Within HISS, Cr substituting for Ni in wolframite-type NiMoO4 [P2/c] (1 in 4) (remark: not the ground state) is found to have a computed max. energy gap near E_F of 2.687 eV, a computed energy separation between the highest filled and lowest empty states of 0.000 eV, a total spin moment per cell of 8 Bohr magnetons and a largest local spin magnetic moment μ_spin of 2.576 Bohr magnetons. As measured, undoped NiMoO4 (P2/c) has a band gap of 1.7 eV (polycrystal, 295 K, optical reflectance edge).
Within DFT-LDA, thortveitite-type Sc2Ge2O7 [C2/m] is found to have a computed max. energy gap near E_F of 4.371 eV and a computed energy separation between the highest filled and lowest empty states of 4.371 eV.
As substituting for S (next to 2 Hf and 1 Sn) in HfSnS4 [C2/m] (1 in 24) was studied in DD-PBE0, where its computed max. energy gap near E_F equals 0.530 eV, its computed energy separation between the highest filled and lowest empty states equals 0.530 eV, its total spin moment per cell equals 1.002 Bohr magnetons and its largest local spin magnetic moment μ_spin equals 0.324 Bohr magnetons.
Substitutional antimony on the arsenic site (site 1 of 3) in Al6As5P [C222, no. 21] (sublattice concentration 1/10) was studied in hybrid DFT (HSE06), where its computed max. energy gap near E_F equals 1.864 eV and its computed energy separation between the highest filled and lowest empty states equals 1.864 eV.
Within HSE06+D3(BJ), substitutional phosphorus on the antimony site (site 3 of 4) in Bi2Sb4Se4Te5 [P1, no. 1] (sublattice concentration 1/8) is found to have a computed max. energy gap near E_F of 0.252 eV and a computed energy separation between the highest filled and lowest empty states of 0.252 eV.
Li substituting for Mg in MgC2O4 [P21/c] (1 in 4) was studied in DFT (r2SCAN), where its computed max. energy gap near E_F equals 2.797 eV and its computed energy separation between the highest filled and lowest empty states equals 0.843 eV.
Within r2SCAN+D3(BJ), substitutional silicon on the arsenic site in a sheet of AsP (sublattice concentration 1/24) is found to have a computed max. energy gap near E_F of 1.205 eV and a computed energy separation between the highest filled and lowest empty states of 0.000 eV.
Within RS-DDH, perovskite KVF3 [Pm-3m] (remark: not the ground state) is found to have a computed max. energy gap near E_F of 5.276 eV, a computed energy separation between the highest filled and lowest empty states of 5.276 eV and a largest local spin magnetic moment μ_spin of 2.442 Bohr magnetons.
Within AM05, a neutral sulfur-on-mercury antisite defect in HgS2TeZn2 [P3m1, no. 156] (24 atoms per supercell) (remark: doubtful: the moment doesn't fit the electron count, so bands are partly filled on this k-mesh) is found to have a computed max. energy gap near E_F of 0.619 eV and a computed energy separation between the highest filled and lowest empty states of 0.000 eV.
Br substituting for Te (site 4 of 5) in MgCdZn3Te5 [Imm2] (10% Br) was studied in hybrid DFT (HSE06), where its computed max. energy gap near E_F equals 1.768 eV and its computed energy separation between the highest filled and lowest empty states equals 0.000 eV.
A neutral Al vacancy (site 2 of 3) in Al2S3 [R-3] (70-atom cell) was studied in hybrid DFT (HSE06), where its computed max. energy gap near E_F equals 3.026 eV and its computed energy separation between the highest filled and lowest empty states equals 0.000 eV. As measured, undoped Al2S3 (P61) has a band gap of 4.1 eV.
A neutral tellurium-site vacancy (site 2 of 4) in Cd3Hg3S2Te4 [Pm, no. 6] (24 atoms per supercell) was studied in hybrid DFT (HSE06), where its computed max. energy gap near E_F equals 0.715 eV and its computed energy separation between the highest filled and lowest empty states equals 0.715 eV.